We ran r2SCAN on Sc$_{3}$P$_{2}$Bi (P6$_{3}$/mmc) and found that its lattice parameter a is 3.829 Å, its c is 20.09 Å, its mass per unit volume is 5.285 g cm⁻³, its mean NN distance is 2.698 Å, its minimum distance from Sc to its nearest neighbors is 2.612 Å and its longest Sc–neighbour distance in the first coordination sphere is 2.690 Å.
We ran r2SCAN on ordered Cd$_{0.25}$Hg$_{0.75}$S (R3m) and found that its lattice parameter a is 4.192 Å, its c is 40.99 Å, its mass per unit volume is 6.729 g cm⁻³, its mean NN distance is 2.563 Å, its minimum distance from Hg to its nearest neighbors is 2.568 Å and its longest Hg–neighbour distance in the first coordination sphere is 2.574 Å.
When ThCu$_{2}$Sb$_{2}$ (P$\bar{3}$m1) ((0001) in-plane biaxial strain of +1.5%) is calculated with r2SCAN, the lattice parameter a is 4.487 Å, the c is 6.900 Å, the mass per unit volume is 8.319 g cm⁻³, the mean NN distance is 2.729 Å, the minimum distance from Th to its nearest neighbors is 3.219 Å and the longest Th–neighbour distance in the first coordination sphere is 3.399 Å.
We ran r2SCAN on Ag4Au4Al (Cm) (-1% biaxial strain in the (001) plane) and found that its lattice parameter a is 12.02 Å, its b is 4.104 Å, its c is 8.645 Å, its mass per unit volume is 13.50 g cm⁻³, its mean NN distance is 2.808 Å and its minimum distance from Ag to its nearest neighbors is 2.784 Å.
We ran HSE06 on ordered Sc$_{0.25}$Al$_{0.5}$Ga$_{0.25}$N (Cmmm) and found that its lattice parameter a is 5.946 Å, its b is 8.406 Å, its c is 2.997 Å, its mass per unit volume is 4.981 g cm⁻³ and its mean NN distance is 2.084 Å.
When YbLa$_{2}$O$_{4}$I (P4/mmm) is calculated with HSE06, the lattice parameter a is 4.008 Å, the c is 9.703 Å, the mass per unit volume is 6.836 g cm⁻³, the mean NN distance is 2.468 Å, the minimum distance from I to its nearest neighbors is 3.764 Å and the longest I–neighbour distance in the first coordination sphere is 4.058 Å.
When Ta$_{2}$NbMo$_{3}$ (I4/mmm) ((001) in-plane biaxial strain of -1.5%) is calculated with r2SCAN, the lattice parameter a is 4.481 Å, the c is 19.58 Å, the mass per unit volume is 12.55 g cm⁻³, the mean NN distance is 2.769 Å, the minimum distance from Nb to its nearest neighbors is 2.769 Å and the longest Nb–neighbour distance in the first coordination sphere is 2.773 Å.
When Ba2CoZnO2S2 (P3m1) (+3.6% biaxial strain in the (0001) plane) is calculated with r2SCAN, the lattice parameter a is 4.198 Å, the c is 11.52 Å, the mass per unit volume is 4.678 g cm⁻³, the mean NN distance is 2.198 Å, the minimum distance from O to its nearest neighbors is 1.835 Å and the longest O–neighbour distance in the first coordination sphere is 1.876 Å.
We ran r2SCAN on Sc3Ga2N5 (I-4m2) and found that its lattice parameter a is 3.341 Å, its c is 23.75 Å, its mass per unit volume is 4.315 g cm⁻³, its mean NN distance is 2.039 Å, its minimum distance from N to its nearest neighbors is 1.983 Å and its longest N–neighbour distance in the first coordination sphere is 2.100 Å.
When PtMoSe4 (C2/m) is calculated with r²SCAN+rVV10, the lattice parameter a is 12.81 Å, the b is 3.534 Å, the c is 6.495 Å, the mass per unit volume is 7.848 g cm⁻³, the mean NN distance is 2.533 Å and the conventional unit-cell parameter β is 119.2 degrees.
We ran r2SCAN on MnP-type palladium monosilicide ([010] axis strained uniaxially by +1.5%) and found that its lattice parameter a is 5.556 Å, its b is 3.517 Å, its c is 6.084 Å, its mass per unit volume is 7.515 g cm⁻³, its mean NN distance is 2.434 Å and its minimum distance from Pd to its nearest neighbors is 2.434 Å. As measured, PdSi (Pnma) has a = 5.65, b = 3.4, c = 6.15 Å (powder, X-ray diffraction, on the paper's own axes). As measured, unstrained PdSi (MnP type, Pnma) has a density of 7.62 g/cm³ (X-ray density).
When Pb$_{2}$TeSe$_{6}$ (P$\bar{3}$1m) is calculated with r²SCAN+D3(BJ) (remark: doubtful), the lattice parameter a is 7.165 Å and the c is 5.221 Å.